Calculated properties

PBEsol run on GeFe2O4 (Fd-3m), (111) plane strained biaxially by +1.5% finished: volume = 10.5 Å³/atom; vs experimental value: unstrained GeFe2O4 (Fd-3m): volume = 10.63 Å³/atom (diffraction)
PBE run on Si3Ge2Sn (P3m1), uniaxially strained by +1.5% along [1-100] finished: volume = 24.2 Å³/atom